DFT (LDA) gives SiRu2O6 (space group P-31m) (remark: doubtful) a formation energy from the elements of -1.87 eV per atom. rVV10 predicts that Sc3AsS2Se4 (space group Cm) has a theoretical band gap E_g of 0.86 eV. hybrid DFT (HSE06) gives PbZnTe2 (space group P-4m2) (remark: without LO-TO splitting) a highest-frequency Γ mode without LO–TO splitting of 172 cm^-1. DFT (PBEsol) predicts that KCuCl2 (space group R-3m) has a volume of 35.3 Å3/atom. DFT (PBEsol) gives InGa2NAs2 (space group Imm2) (+3.38% shear strain between [100] and [001]) a softest optical mode frequency at q = 0 (negative if unstable) of 54.57 cm^-1. DFT (LDA) predicts that epsilon-InSe (space group P-6m2) (uniaxial strain ε = +1.5% along [11-20]) (remark: without LO-TO splitting) has a highest-frequency Γ mode without LO–TO splitting of 229 cm^-1. Measurements on unstrained InSe (P-6m2) find a highest zone-centre phonon of 226 cm⁻¹ (Raman scattering). HSE06+D3(BJ) gives Tl2Ga2S3Te (space group P3m1) a volume of 25.6 Å3/atom. DFT (PBEsol) gives MgHg2Zn5S8 (space group P3m1) a theoretical minimum direct band gap of 0.688 eV. DFT (r2SCAN) predicts that Sr2IrPtGe6 (space group Amm2) has a mean bond length at the Pt site for 5-fold coordination of 2.515 angstrom. DFT (LDA) gives SiGe (space group P3m1) (at 4.5 GPa) a softest optical mode frequency at q = 0 (negative if unstable) of 58.52 cm^-1. DFT (PBEsol) gives Cd4MgS5 (space group I-4m2) a hole conductivity effective mass (directional harmonic mean) of 0.381 m₀, a Hill shear modulus of 17.67 GPa, a Hill Young's modulus E_H of 48.30 GPa, a single-crystal elastic constant C11 of 90.60 GPa and a single-crystal elastic constant C12 of 38.00 GPa. DFT (r2SCAN) gives Ga2Al3P4As (space group Imm2) (ε_biax = -2.4% in the (010) plane) a lattice parameter along the a axis of 3.802 angstrom, a unit cell dimension b of 3.954 angstrom, a lattice parameter c of 26.86 angstrom, a D_calc of 3.447 g/cm³, a mean NN distance of 2.344 angstrom and a shortest As nearest-neighbour distance of 2.394 angstrom. HSE12s predicts that PbV2O6 (space group P-31m) has a theoretical minimum direct band gap of 1.984 eV and a hole conductivity effective mass (directional harmonic mean) of 0.569 m₀. Experimentally, PbV2O6 (Pnma) has a band gap of 2.6 eV. PET-OMAD-S+D3(BJ) (machine-learned potential) gives Li2SnI6 (space group R-3) a volume of 30.2 Å3/atom. CHGNet 0.3.0 (machine-learned potential) predicts that Cs2MoOBr5 (space group I4mm) ((001) plane strained biaxially by +3%, remaining dimensions unchanged) has an energy difference ΔE with respect to the unstrained lattice of 2.569 meV/atom and a mean in-plane stress σ_∥ (positive = tensile) of 0.335 GPa. rev-vdW-DF2 predicts that Cs3Rb2AuSb2 (space group R-3m) has a volume of 43.5 Å3/atom. PET-OMat-S (machine-learned potential) gives ZrTiTa4Mo6 (space group C2/m) (under 7.5 GPa pressure) (remark: without LO-TO splitting) a highest-frequency Γ mode without LO–TO splitting of 260 cm^-1. hybrid DFT (HSE06) predicts that In3AlSbAs3 (space group Cm) has a softest optical mode frequency at q = 0 (negative if unstable) of 41.78 cm^-1. hybrid DFT (HSE06) gives wolframite-type MgWO4 (space group P2/c) a theoretical minimum direct band gap of 4.933 eV. Measurements on it find a band gap of 4.06 eV (wolframite, monoclinic). DFT (r2SCAN) gives LuScAs2O8 (space group I-4) a formation energy from the elements of -2.52 eV per atom. TM gives Nb10CrRe (space group I4/mmm) a DOS within ~0.4 eV of E_F of 1.123 states/eV per atom. DFT (r2SCAN) gives Au8SeF6 (space group R-3) a volume of 16.1 Å3/atom. DFT (r2SCAN) gives SrLuCuS3 (space group Cmcm) a volume of 21.1 Å3/atom. Experiment gives SrLuCuS3 (Cmcm) a volume of 21.15 Å³/atom (298 K, diffraction). DFT (r2SCAN) gives V4Si3Ge (space group R3) a D_calc of 5.605 g/cm³, a mean NN distance of 2.395 angstrom, a lattice parameter along the a axis of 6.684 angstrom, a lattice parameter c of 8.285 angstrom, a mean bond length at the Ge site for 13-fold coordination of 2.733 angstrom and a mean bond length at the Si site for 13-fold coordination of 2.721 angstrom. DFT (PBEsol) predicts that Ga3AlP2Sb2 (space group Cmm2) (uniaxial strain ε = +1.5% along [001]) has a theoretical minimum direct band gap of 0.198 eV. DFT (PBEsol) predicts that Sr4SnSe5 (space group R-3m) has a CBM effective mass of 0.27 m₀. DFT (PBEsol) gives InGaB2P4 (space group Amm2) a DOS within ~0.2 eV of E_F of 0.019 states/eV per atom, a Hill shear modulus of 65.48 GPa, a Hill Young's modulus E_H of 163.2 GPa, a Hill-averaged Poisson ratio of 0.246, an empirically predicted hardness H_V of 9.888 GPa and a longitudinal sound speed in the polycrystalline material of 6.854 km/s. DFT (r2SCAN) gives ZnAlSbTe (space group R3m) a volume of 29.0 Å3/atom. DFT (r2SCAN) gives Li2MgGeTe4 (space group I-4) (remark: without LO-TO splitting) a highest-frequency Γ mode without LO–TO splitting of 328 cm^-1. DFT (r2SCAN) gives Hf6Nb2WIn3 (space group Cmmm) an incompressibility of 123 GPa. rVV10 gives NaKInGaF6 (space group F-43m) (+4.5% shear strain between [001] and [110]) a theoretical minimum direct band gap of 4.056 eV. DFT (PBEsol) predicts that ZrHfMo (space group I4mm) (on the lattice of ZrNbMo) has a DOS within ~0.2 eV of E_F of 1.436 states/eV per atom, an average v_F of 3.316 10⁵ m/s, a Drude plasma energy ħω_p averaged over directions of 5.506 eV, an unscreened plasma energy in the basal plane of 6.044 eV, an unscreened plasma frequency along c of 4.232 eV and a mean ρ_0 × λ over crystal directions of 6.519 10⁻¹⁶ Ω m².